First-principles data

| compound | symmetry | functional | result | experiment |
|---|---|---|---|---|
| AlAuAg2 | C2/m, #12 | r2SCAN meta-GGA | states at the Fermi level per eV per atom of its element (Ag 4d) 0.043; states at the Fermi level per eV per atom of its element (Au 5d) 0.067; states at the Fermi level per eV per atom of its element (Al 3p) 0.36 | - |
| Al2Cu2IrNiTi2 | P-4m2, #115 | r2SCAN meta-GGA | volume 13.4 Å³/atom | - |
| Nb2Ti3C4 | C2/m, #12 | r2SCAN meta-GGA | permittivity at 633 nm (ε1) 7.3; permittivity at 633 nm (ε2) 22 | - |
| C16H21N3 | Cc, #9 | r²SCAN+rVV10 | mean Bader basin volume (C) 9.6 Å³; mean Bader basin volume (H) 6.7 Å³; mean Bader basin volume (N) 14.1 Å³ | - |
| Cu3Rh2La | P6/mmm, #191 | r2SCAN meta-GGA | states at the Fermi level per eV per atom of its element (La 5d) 0.58; states at the Fermi level per eV per atom of its element (La 4f) 0.083; states at the Fermi level per eV per atom of its element (Rh 4d) 1.34; states at the Fermi level per eV per atom of its element (Cu 3d) 0.13 | - |
| Zn8Pt2Co | Immm, #71 | r2SCAN meta-GGA | mean Bader charge (Co) -0.11 e; mean Bader charge (Pt) -1.15 e; mean Bader charge (Zn) 0.30 e | - |
| CuNiY | Pmma, #51 | r2SCAN meta-GGA | reflectance (450 nm) 55 %; reflectance (550 nm) 59 %; reflectance (633 nm) 60 %; reflectance (650 nm) 60 % | - |
| GaZnRh2Sc4 | R-3m, #166 | r2SCAN meta-GGA | mean Bader basin volume (Sc) 11.0 Å³; mean Bader basin volume (Rh) 26.9 Å³; mean Bader basin volume (Zn) 20.2 Å³; mean Bader basin volume (Ga) 22.4 Å³ | - |
| Zr2TiPd4Sb4 | I-42m | r2SCAN meta-GGA | calculated band gap 0.65 eV | - |
| AlMgLa3 | Cmcm, #63 | r2SCAN meta-GGA | mean Bader basin volume (La) 31.5 Å³; mean Bader basin volume (Mg) 24.2 Å³; mean Bader basin volume (Al) 37.4 Å³ | - |
| Ni3MnCa2Ge4 | P-4m2, #115 | r2SCAN meta-GGA | elastic constant (C11) 155 GPa; elastic constant (C12) 46.0 GPa; elastic constant (C13) 78.8 GPa; elastic constant (C33) 152 GPa; elastic constant (C44) 54.5 GPa; elastic constant (C66) 40.3 GPa | - |
| thallium indium sulfide | C2/c, #15 | HSE06 hybrid DFT | calculated least direct gap 2.15 eV; calculated band gap with spin-orbit coupling 2.05 eV; calculated least direct gap with spin-orbit coupling 2.05 eV | smallest direct gap = 2.28 eV (monoclinic layered, 300 K, optical measurements), band gap = 2.23 eV (monoclinic layered, 300 K, optical measurements) |
| MnFeRuGe | F-43m | r2SCAN meta-GGA | states at the Fermi level 0.58 per eV per atom | - |
| Pu3MnNa4S8 | R-3m, #166 | r2SCAN meta-GGA | mean Bader basin volume (Na) 9.4 Å³; mean Bader basin volume (Mn) 12.5 Å³; mean Bader basin volume (Pu) 19.6 Å³; mean Bader basin volume (S) 31.6 Å³ | - |
| BaK2SbF | P4/mmm, #123 | r²SCAN+rVV10 | electrons per atom (filled shells, K 3p) 6.0; band centre from the valence band top (filled shells, K 3p) -15.10 eV; electrons per atom (filled shells, Ba 5p) 6.0; band centre from the valence band top (filled shells, Ba 5p) -14.01 eV; electrons per atom (filled shells, Sb 5s) 1.8; band centre from the valence band top (filled shells, Sb 5s) -7.80 eV | - |
| Cr3Al2NiS8 | R3m, #160 | r2SCAN meta-GGA | gap slope with pressure -2.0 meV/GPa; calculated gap slope with log volume 0.19 eV; calculated least direct gap slope with log volume 0.89 eV; log moment slope with log volume 0.56; hydrostatic bulk modulus 94.5 GPa | - |
| BeRb2Se2 | Ibam, #72 | r²SCAN+rVV10 | mean Bader charge (Rb) 0.78 e; mean Bader charge (Be) 1.62 e; mean Bader charge (Se) -1.59 e | - |
| ordered TiIBr0.5Cl0.5 | Pmn21, #31 | r²SCAN+U+rVV10 shifted to the HSE06 gap | refractive index at long wavelengths 2.04; electronic permittivity 4.17; refractive index at 589 nm 2.13; birefringence at long wavelengths 0.092; birefringence at 589 nm 0.154; onset of direct absorption at 1 per μm 2.64 eV | - |
| Mg4Ag3Zn2 | C2/m | r2SCAN meta-GGA | shear modulus 25.4 GPa; Young's modulus 67.6 GPa; Poisson ratio 0.33; density 5.78 g/cm³; hydrostatic bulk modulus 66.9 GPa; universal anisotropy index 9.3 | - |
| AlAg2BaF8 | P-1, #2 | r²SCAN shifted to the HSE06 gap | calculated onset above band gap 0.03 eV; onset of direct absorption at 10 per μm 0.96 eV; direct absorption at 589 nm 1.9 per μm; efficiency of an ideal solar cell 0.5 μm thick by direct absorption 25.1 % | - |
| GaZn2Au6 | C2/m, #12 | r2SCAN meta-GGA | unscreened plasma energy of free electrons 7.36 eV; least unscreened plasma energy over polarisations 7.08 eV; plasmonic quality −ε1/ε2 at 633 nm 1.5; sunlight absorbed by an opaque piece 20 %; daylight through a 10 nm film 30 %; width of hyperbolic range 0.00 eV | - |
| MgCuBaTe3 | Cmcm, #63 | r²SCAN+rVV10 | mean interband ε2 from 800 to 2500 nm 9.0 | - |
| W2Bi3SbO12 | P1, #1 | r2SCAN meta-GGA | hydrostatic bulk modulus 55.3 GPa | - |
| CeK3P2 | Ibam, #72 | r²SCAN+rVV10 | mean Bader charge (K) 0.75 e; mean Bader charge (Ce) 1.49 e; mean Bader charge (P) -1.87 e | - |
| dicesium plutonyl tetrachloride | C2/m, #12 | r²SCAN+U | sizes of spin moments (with spin-orbit coupling, Pu) 1.52 μB; net spin moment (with spin-orbit coupling) 1.88 μB per formula unit | - |
| PuInMgCl6 | P-31c, #163 | r²SCAN+U | electrons per atom (filled shells, In 5s) 2.0; band centre from the valence band top (filled shells, In 5s) -1.95 eV; electrons per atom (filled shells, In 5p) 0.6; electrons per atom (filled shells, Pu 6d) 1.8; electrons per atom (filled shells, Pu 5f) 5.2; band centre from the valence band top (filled shells, Pu 5f) -0.57 eV | - |
| C5H6CdCl3N3O2 | C2/c, #15 | r²SCAN+rVV10 shifted to the HSE06 gap | refractive index at long wavelengths 1.82; electronic permittivity 3.32; refractive index at 589 nm 1.90; birefringence at long wavelengths 0.372; birefringence at 589 nm 0.460; Abbe number 13 | - |
| Ru5Sc6 | Immm, #71 | r2SCAN meta-GGA | mean interband ε2 from 800 to 2500 nm 34 | - |
| V2Co3Si | P63/mmc | r2SCAN meta-GGA | states at the Fermi level per eV per atom of its element (V 3d) 1.08; states at the Fermi level per eV per atom of its element (Co 3d) 0.74; states at the Fermi level per eV per atom of its element (Si 3p) 0.19 | - |
| Rh3DyB | Pm-3m, #221 | r2SCAN meta-GGA | interband ε2 (3 eV) 14; interband ε2 (5 eV) 11 | - |
| SnGaV | Pnma, #62 | r2SCAN meta-GGA | electrons per atom (filled shells, V 3d) 4.0; band centre from the Fermi level (filled shells, V 3d) -1.65 eV; electrons per atom (filled shells, Ga 4s) 1.1; band centre from the Fermi level (filled shells, Ga 4s) -6.99 eV; electrons per atom (filled shells, Ga 4p) 2.3; band centre from the Fermi level (filled shells, Ga 4p) -3.86 eV | - |
| Na3PSe3S | R3c, #161 | r2SCAN meta-GGA | electrons per atom (filled shells, P 3p) 2.9; electrons per atom (filled shells, Se 4p) 4.8; band centre from the valence band top (filled shells, Se 4p) -2.02 eV; electrons per atom (filled shells, S 3p) 4.8; band centre from the valence band top (filled shells, S 3p) -2.47 eV | - |